Simulation summary

We ran r2SCAN+rVV10 on hexagonal tungsten molybdenum selenide W3MoSe8 (space group P-6m2, no. 187) and found that its volume is 21 Å³/atom. We ran CHGNet 0.3.0+D3(BJ) (machine-learned potential) on trigonal In2PAs (space group P3m1, no. 156) and found that its volume is 27 Å³/atom. We ran DFT-LDA on hexagonal zirconium molybdenum telluride ZrMoTe4 (space group P-6m2, no. 187) ((0001)-plane biaxial strain: +1.5%) and found that its volume is 27 Å³/atom. When orthorhombic Ag3In4 intermetallic (space group Amm2, no. 38) is calculated with DFT (PBE), the volume is 23 Å³/atom. When orthorhombic vanadium cobalt nitride V4Co4N (space group Imm2, no. 44) (uniaxial strain ε = -1% along [010]) is calculated with PET-OMat-S (machine-learned potential), the volume is 11 Å³/atom. We ran DFT (PBEsol) on trigonal copper indium gallium oxide Cu4InGa3O8 (space group P-3m1, no. 164) and found that its volume is 12 Å³/atom. When orthorhombic Ge4Si (space group Imma, no. 74) ((010)-plane biaxial strain: -1.5%) is calculated with PET-MAD-S 1.6 (machine-learned potential), the volume is 22 Å³/atom. We ran DFT (PBE) on rhombohedral gallium aluminum oxide GaAlO3 (space group R-3, no. 148) and found that its volume is 9 Å³/atom. When tetragonal tantalum oxide Ta2O5 (space group I4/mmm, no. 139) is calculated with DFT (PBE), the volume is 19 Å³/atom. As measured, Ta2O5 (Pmmm) has a volume of 12.73 Å³/atom (diffraction). We ran PET-MAD-S 1.6 (machine-learned potential) on monoclinic YInB2N4 (space group P2/m, no. 10) and found that its volume is 13 Å³/atom. When Sn4Si4C5Ge3 (space group Pm) (-0.75% biaxial strain in the (100) plane) is calculated with PET-OMat-S (machine-learned potential), the volume is 17 Å³/atom. We ran PET-OMAD-S (machine-learned potential) on tetragonal tin bismuth telluride SnBi2Te4 (space group I-4m2, no. 119) (at 2 gigapascals) and found that its volume is 32 Å³/atom.